Simulation summary

| formula | symmetry | case | functional | remark | result | lab value |
|---|---|---|---|---|---|---|
| C11b HfPd2 | - | - | PET-OMAD-S (machine-learned potential) | - | cell volume per atom 16 Å³/atom | - |
| As5Nb3Ta2 | C2/m, no. 12 | under an applied pressure of 6 GPa | GGA-PBEsol | - | cell volume per atom 18 Å³/atom | - |
| AgNaS | Cmcm | - | GGA-PBEsol | - | computed electronic band gap 1.7 eV | - |
| GeN2Zn | P-6m2, no. 187 | - | PBE+D3 | - | mean density of states in a window of roughly ±0.2 eV centred on E_F 0.379 states/eV per atom; mean Fermi speed 3.175 10⁵ m/s | - |
| half-Heusler AuMgSn | - | under an applied pressure of 3 GPa | PET-MAD-S 1.6 (machine-learned potential) | - | lowest optical phonon frequency at Γ (imaginary shown as negative) 142.9 1/cm | - |
| β-InSe | P6_3/mmc, no. 194 | - | LDA (VWN) | - | computed electronic band gap 0.2 eV | band gap 1.27 eV (300 K, optical absorption) |
| C5Si3Ti2 | P3m1, no. 156 | -1% strain applied along the [0001] axis | GGA-PBE | doubtful | electron band mass 0.91 m₀ | - |
| zincblende CdSe | F-43m, no. 216 | - | TPSS | - | Hill shear modulus 14.76 GPa; Hill-averaged Young's modulus 40.76 GPa; elastic tensor component C11 68.29 GPa; elastic tensor component C12 51.52 GPa; elastic tensor component C44 21.54 GPa | CdSe (F-43m): Young's modulus 53 GPa (film, on GaSb (211)B substrate, nanoindentation); CdSe (P63mc): shear modulus 15.29 GPa (polycrystal, 295 K, from pulse-echo speeds of sound) |
| LaYSc2O6 | P4/mmm | - | SevenNet-0 (machine-learned potential) | - | cell volume per atom 13 Å³/atom | - |
| O6Pb2SnTi | Amm2, no. 38 | - | r²SCAN | doubtful: it includes the strain energy of another functional's geometry | formation energy from the elements -2.1 eV atom⁻¹ | - |
| MgS6Zn5 | Cm, no. 8 | +3% strain applied along the [001] axis | GGA-PBE | - | ΔE vs. the undeformed cell 4.000 meV per atom; tension-positive uniaxial stress 2.166 GPa | - |
| GeInSbTe4 | - | 2D sheet | LAK | doubtful: it includes the strain energy of another functional's geometry | formation energy from the elements -0.1 eV atom⁻¹ | - |
| cattierite (CoS2) | - | under an applied pressure of 3 GPa | GGA-PBE | - | magnetic moment 0.3 μB/atom | CoS2 (cubic pyrite, Pa-3) at ambient pressure: saturation moment per atom 0.3 μB |
| MoN | P63/mmc | -3% biaxial strain in the (0001) plane | LDA | - | mean density of states in a window of roughly ±0.2 eV centred on E_F 0.394 states/eV per atom | - |
| Sc2O3 | R-3c | - | GGA-PBEsol | - | electron band mass 1.68 m₀ | - |
| CuF6Pb | P-1, no. 2 | - | GGA-PBEsol | - | maximum first-shell F–neighbour separation r_max 2.122 angstrom | - |
| O6Pb2TiZr | Pmm2, no. 25 | strained +3.38% in shear between [100] and [001] | mBJ | - | computed electronic band gap 3.2 eV | - |
| cuprite-type Ag2O | - | - | HSEsol | - | computed lowest direct band-gap energy E_dir 1.190 eV | band gap 1.2 eV (300 K) |
| MoSe2 | - | 2D sheet, biaxial in-plane strain ε = +0.5% | Stillinger-Weber (force field) | - | ΔE vs. the undeformed cell 0.660 meV per atom; avg. in-plane σ_2D (tension > 0) 0.662 N/m | - |
| Cd2Mg5O7 | C2/m, no. 12 | - | HSE03 | - | computed lowest direct band-gap energy E_dir 3.825 eV | - |
| Ge4SSe3 | P-1, no. 2 | - | r2SCAN+rVV10 | - | hole eff. mass (directional harmonic avg.) 1.077 m₀; energy relative to the Pm ordering -0.572 meV per atom | - |
| ZnSiS3 | Cc | +1.5% uniaxial strain along [001] | GGA-PBEsol | - | maximum first-shell S–neighbour separation r_max 2.429 angstrom; average strain perpendicular to the loading direction -0.455 % | - |
| CaO6SrZr2 | Fm-3m, no. 225 | - | r²SCAN | - | cell volume per atom 14 Å³/atom | - |
| MoSe4W | - | 2D sheet | Stillinger-Weber (force field) | without LO-TO splitting | highest phonon wavenumber at q = 0 (without LO–TO splitting) 392 1/cm | - |
| AsBa2Li2P | Pmm2, no. 25 | - | PET-MAD-S 1.6 (machine-learned potential) | - | incompressibility 37 GPa | - |
| Ge6Se7Sn2Te | Pm, no. 6 | (001) plane strained biaxially by +1.5% | GGA-PBEsol | - | cell volume per atom 24 Å³/atom | - |
| CoCuIn3 | P3m1, no. 156 | (11-20) plane strained biaxially by +2% | GGA-PBE | - | cell volume per atom 19 Å³/atom | - |
| PPb3Sb | P2, no. 3 | P2 ordered phase | rSCAN | - | mean density of states in a window of roughly ±0.4 eV centred on E_F 0.339 states/eV per atom | - |
| CuO8Zn7 | Amm2, no. 38 | - | GGA-PBEsol | doubtful | mean density of states in a window of roughly ±0.4 eV centred on E_F 0.204 states/eV per atom; spin polarization ratio near the Fermi energy -57.83 % | - |
| wurtzite AlN | P63mc | - | GGA-PBE | - | computed lowest direct band-gap energy E_dir 4.498 eV | band gap 5.9 eV (wurtzite, 300 K) |
| RbScCuN2 | P-4m2 | +1.8% shear strain between [100] and [001] | PW91 | - | mean density of states in a window of roughly ±0.2 eV centred on E_F 0.699 states/eV per atom; maximum atom-resolved spin moment 0.002 μB | - |
| GeIn6S | P-6m2, no. 187 | under an applied pressure of 2 GPa | GGA-PBE | - | mean density of states in a window of roughly ±0.2 eV centred on E_F 0.411 states/eV per atom | - |